Simulation summary

We ran DFT (PBEsol) on ZnP2 in I4122 and found that its electron effective mass is 0.26 mₑ.
When HfPtCuIn in F4̄3m, cubic is calculated with WC, the V/N is 16.8 Å³ per atom.
When CdZnSSe in R3m, rhombohedral (lattice parameters set to HgZnSSe values) is calculated with HSE06 hybrid DFT, the calculated VBM–CBM gap is 2.16 eV. Experimentally, Cd0.5Zn0.5S0.5Se0.5 (wurtzite, P63mc) has a band gap of 2.43 eV (film, 300 K, optical transmission).
When WCo₂GeSi₂ in P4mm, tetragonal is calculated with PET-OMat-S (machine-learned potential), the lowest zone-centre optic mode frequency (negative when imaginary) is 65.17 cm-1.
We ran HSE06 hybrid DFT on TiNi2Si in Fm-3m and found that its V/N is 11.8 Å³ per atom.
We ran PET-MAD-S 1.6 (machine-learned potential) on Zr2V2SnGe in Imma and found that its G_Hill is 45.30 GPa, its Young's modulus (Voigt–Reuss–Hill average) is 121.3 GPa, its maximum zone-centre vibrational frequency of the computational cell is 278.9 cm-1, its energy relative to the composition-weighted average of ZrVSn and ZrVGe in their P4/nmm forms is 31.71 meV per atom, its ν (Hill average) is 0.339 and its polycrystalline longitudinal sound velocity is 5.105 km s⁻¹.
When BiSAt in P2₁/m, monoclinic (under uniaxial strain of +1.5% in the [100] direction) is calculated with rVV10, the lowest zone-centre optic mode frequency (negative when imaginary) is 36.02 cm-1.
We ran evGW0@r²SCAN on BaPb2SrO4 in P4/mmm and found that its calculated VBM–CBM gap is 0.33 eV.
We ran DFT (PBEsol) on CsSnSe₃ in P1̄, triclinic and found that its calculated minimum vertical band gap is 1.268 eV.
When Ag₇Cu in Fm3̄m, cubic is calculated with DFT (PBEsol) (remark: without LO-TO splitting), the ω_max(Γ) is 197 cm-1.
When CdNiSnSe₄ in I4̄, tetragonal is calculated with DFT (PBEsol) (remark: not the ground state), the E_form is -0.25 eV/atom.
We ran PET-OMAD-S (machine-learned potential) on CaBiN in Pmmn, orthorhombic and found that its E_form is -0.56 eV/atom.
When Zn₃S₂Se in R3m, rhombohedral ((0001) biaxial strain, ε = +1.5%) is calculated with HSE06 hybrid DFT, the calculated minimum vertical band gap is 2.763 eV.
We ran r2SCAN meta-GGA on InAl₄PSb₄ in R3m, rhombohedral and found that its E_form is -0.28 eV/atom.
When Sc₄S₄TeSe in Imm2, orthorhombic is calculated with DFT (PBEsol), the V/N is 29.2 Å³ per atom.
We ran PET-OMAD-S (machine-learned potential) on MgZn₇S₇Se in P3m1, trigonal and found that its E_form is -0.86 eV/atom.
When CrFeCoSi in F4̄3m, cubic is calculated with vdW-DF-cx, the V/N is 10.7 Å³ per atom.
When WAu₂Ag in P4/mmm, tetragonal is calculated with AM05, the E_form is 0.19 eV/atom.
We ran DFT (PBEsol) on Cs₂SnBr₃ClI₂ in Fmm2, orthorhombic and found that its maximum zone-centre vibrational frequency of the computational cell is 260.4 cm-1 and its energy relative to the composition-weighted average of Cs₂SnBr₄I₂ and Cs₂SnCl₄I₂ in their I4/mmm forms is 1.475 meV per atom.
When EuIrGe₂ in R3̄m, rhombohedral is calculated with MACE-MPA-0 (machine-learned potential), the E_form is -0.62 eV/atom.
We ran HISS on LaFe₂Si in R3̄m, rhombohedral and found that its mean density of states in a window of roughly ±0.2 eV centred on EF is 0.506 states/eV per atom, its spin polarisation near the Fermi level is -27.64 % and its largest on-site spin moment is 2.890 μB.
We ran HSE06+D3(BJ) on PtH₂Br₂ in Cmmm, orthorhombic and found that its G_Hill is 13.99 GPa, its Young's modulus (Voigt–Reuss–Hill average) is 35.63 GPa and its ν (Hill average) is 0.273.
When Cs₂Cd₂SPo₂ in C2/m, monoclinic (under uniaxial strain of +2% in the [001] direction) is calculated with DFT (PBEsol) (remark: without LO-TO splitting), the ω_max(Γ) is 313 cm-1.
We ran r2SCAN meta-GGA on LiAgTa₂S₆ in R3, rhombohedral and found that its orientationally averaged effective hole mass (harmonic average) is 0.926 mₑ.
When Al₃PBi₂ in P3m1, trigonal is calculated with DFT (PBEsol), the incompressibility is 52 GPa.
We ran MS0 on Sr2Lu2AgAuS6 in Amm2 and found that its orientationally averaged effective hole mass (harmonic average) is 0.696 mₑ.
We ran OFR2 on Ti₂VBi in P4/mmm, tetragonal and found that its V/N is 17.4 Å³ per atom.
We ran DFT-LDA on Cd₃HgMn₂Te₆ in P3m1, trigonal (remark: not the ground state) and found that its E_form is -0.01 eV/atom.
When TiAs₂O₆ClF in P3, trigonal is calculated with SevenNet-l3i5+D3(BJ) (machine-learned potential) (remark: doubtful: the cell and its end members may not have kept one structure), the energy relative to the composition-weighted average of TiAs₂O₆F₂ and TiAs₂O₆Cl₂ in their P3̄ forms is -0.195 meV per atom.
We ran MS-PBEl on HfTiAl₂ in P4/mmm, tetragonal and found that its calculated VBM–CBM gap is 0.00 eV.
When rock-salt HfN in Fm-3m (+5.4% shear strain between [001] and [110]) is calculated with vdW-DF3-opt2 (remark: without LO-TO splitting), the ω_max(Γ) is 496 cm-1.
When Te2Se in P63mc (at 1.5 GPa) is calculated with r²SCAN+D3(BJ), the V/N is 29.0 Å³ per atom.